Calculated properties

[r2SCAN+SOC] Pb2Sn2ZnTe5 (space group P3m1): formation energy = -0.36 eV per atom
[PBEsol] NaLiSe (space group P4/nmm) (remark: without LO-TO splitting): highest Γ-point phonon frequency = 404 cm⁻¹
[HSE06+D3] CuAu-ordered CuAlSe2 (space group P-4m2), +1.6% uniaxial strain along [110]: lattice parameter along the a axis = 3.898 Å, unit-cell edge length c = 5.701 Å, calculated density = 4.764 g/cm3, mean nearest-neighbour (NN) spacing = 2.460 Å, shortest Cu nearest-neighbour distance = 2.460 Å, longest center-to-vertex distance in the Cu coordination polyhedron = 2.792 Å; vs expt.: unstrained CuAlSe2 (chalcopyrite, I-42d): density = 4.7 g/cm³
[PET-OMAD-S (machine-learned potential)] Ta4NbW (space group Amm2): S-wave velocity of the polycrystalline material = 1.498 km s⁻¹, Debye temperature (elastic) = 195.5 K
[PBEsol+U] Eu4MgSe2Te3 (space group R3m): largest on-site spin moment = 6.739 μ_B
[revTPSS] Rh2CdZn3 (space group Cmmm): electronic density of states near the Fermi level (within about 0.2 eV) = 0.327 states/eV per atom
[vdW-DF-C09] ZrTi2Cu (space group P4/mmm): volume = 16.6 Å^3/atom
[PBEsol0] BaZrN2O8 (space group P-3m1) (remark: without LO-TO splitting): highest Γ-point phonon frequency = 1170 cm⁻¹
[rVV10] MgMoO4 (space group C2/c): volume = 12.1 Å^3/atom; vs expt.: MgMoO4 (C2/m): volume = 13.23 Å³/atom (293 K, diffraction)
[HSE06] Rb2NaRhI4Br2 (space group C2/m), at 4 GPa: theoretical direct gap E_g,dir = 2.114 eV
[r2SCAN+rVV10] Hg2MnZnS2Se2 (space group P1), +3% biaxial strain in the (001) plane: largest on-site spin moment = 4.397 μ_B
[PBEsol] Pb3ZnSSe3 (space group Amm2): Debye temperature (elastic) = 170.5 K